First-principles data

CuAu-ordered AlGaN2, +2.4% biaxial strain in the (001) plane
functional: LDA
theoretical band gap: 2.94 eV

hcp Pb
functional: PBE
mean atomic volume: 31.9 Å^3/atom
measured: volume 29.31 Å³/atom (diffraction)

wurtzite SiC, -1.2% uniaxial strain along [0001]
functional: LDA
mean atomic volume: 10.0 Å^3/atom
measured: unstrained SiC (P63mc): volume 10.34 Å³/atom (diffraction)

hexagonal TaZrC2 (P-6m2, hexagonal), on the lattice of ZrWC2
functional: PBEsol
DOS within ~0.2 eV of EF: 0.523 states/eV per atom
average band velocity magnitude at EF: 3.949 10⁵ m/s
unscreened plasma energy averaged over polarisation directions: 5.136 eV
intraband plasma frequency ωp (E ∥ ab): 4.798 eV
intraband plasma energy for polarisation parallel to the c axis: 5.754 eV
orientationally averaged ρλ figure of merit: 9.327 10⁻¹⁶ Ω m²

tetragonal HgZn2SeTe2 (I-4m2, tetragonal)
functional: PBEsol
bulk modulus B0: 51 GPa

tetragonal InScN2 (P4/mmm, tetragonal)
functional: HSE06
theoretical minimum direct band gap: 1.869 eV

rhombohedral TaNaAs2 (R-3m, rhombohedral)
functional: r2SCAN
density: 6.985 g/cm3
average nearest-neighbor distance: 2.711 Å
cell parameter a: 3.626 Å
c: 22.16 Å
⟨dNN⟩ (As site, 3-fold coordination): 2.624 Å

cubic CdF2, -0.8% biaxial strain in the (001) plane
functional: PBEsol
density: 6.431 g/cm3
average nearest-neighbor distance: 2.328 Å
smallest first-neighbour distance of cadmium: 2.328 Å
maximum distance from Cd to its first-shell neighbors: 2.328 Å
lattice strain perpendicular to the (001) planes: 0.647 %
measured: unstrained CdF2 (Fm-3m): density 6.382 g/cm³ (293 K)